DFT results

fluorite-type CoSi2 (Fm-3m); rev-vdW-DF2; cell volume per atom 12.8 Å³ per atom; vs experiment: volume 12.87 Å³/atom (diffraction)
CuH (P6₃mc); rev-vdW-DF2; cell volume per atom 8.0 Å³ per atom; vs experiment: volume 8.36 Å³/atom (diffraction)
RuP₃ (P-1); rev-vdW-DF2; cell volume per atom 15.4 Å³ per atom
W (Im-3m); rev-vdW-DF2; cell volume per atom 16.0 Å³ per atom; vs experiment: volume 15.85 Å³/atom (diffraction)
Sc₅Si₃ (P6₃/mcm); rev-vdW-DF2; cell volume per atom 19.4 Å³ per atom
L10 PdZn (P4/mmm); rev-vdW-DF2; cell volume per atom 14.2 Å³ per atom; vs experiment: volume 14.06 Å³/atom (diffraction)
MoF3 (R-3c); rev-vdW-DF2 (remark: has imaginary modes; open d shells are described poorly without a U); cell volume per atom 14.1 Å³ per atom; vs experiment: volume 14.10 Å³/atom (diffraction)
TiF₃ (Pm-3m); rev-vdW-DF2 (remark: open d shells are described poorly without a U); cell volume per atom 15.1 Å³ per atom; vs experiment: TiF3 (R-3c): volume 14.53 Å³/atom (diffraction)
HfB₁₂ (Fm-3m); rev-vdW-DF2; cell volume per atom 7.7 Å³ per atom
PtI3 (C2/c); rev-vdW-DF2; cell volume per atom 33.6 Å³ per atom
NbI5 (P-1); rev-vdW-DF2 (remark: has imaginary modes); cell volume per atom 38.8 Å³ per atom; vs experiment: volume 37.95 Å³/atom (diffraction)
rutile RhO₂; rev-vdW-DF2 (remark: open d shells are described poorly without a U); cell volume per atom 10.5 Å³ per atom
Hf₅Si₄ (P4₁2₁2); rev-vdW-DF2; cell volume per atom 17.7 Å³ per atom
hexagonal close-packed Zn; rev-vdW-DF2; cell volume per atom 14.9 Å³ per atom; vs experiment: volume 15.21 Å³/atom (diffraction)
VCl₃ (R-3); rev-vdW-DF2 (remark: has imaginary modes; open d shells are described poorly without a U); cell volume per atom 22.2 Å³ per atom; vs experiment: volume 22.62 Å³/atom (diffraction)
MnP-type RhSi; rev-vdW-DF2; cell volume per atom 13.8 Å³ per atom; vs experiment: RhSi (P21/c): volume 13.04 Å³/atom (diffraction)
gamma-CuBr (F-43m); rev-vdW-DF2; cell volume per atom 22.9 Å³ per atom; vs experiment: volume 23.03 Å³/atom (diffraction)
anti-rutile Ti₂N; rev-vdW-DF2; cell volume per atom 12.2 Å³ per atom; vs experiment: volume 12.37 Å³/atom (diffraction)
delta-Ni₂Al₃; rev-vdW-DF2; cell volume per atom 13.7 Å³ per atom
Mo₄O₁₁ (P2₁/c); rev-vdW-DF2 (remark: has imaginary modes); cell volume per atom 15.0 Å³ per atom; vs experiment: volume 14.87 Å³/atom (diffraction)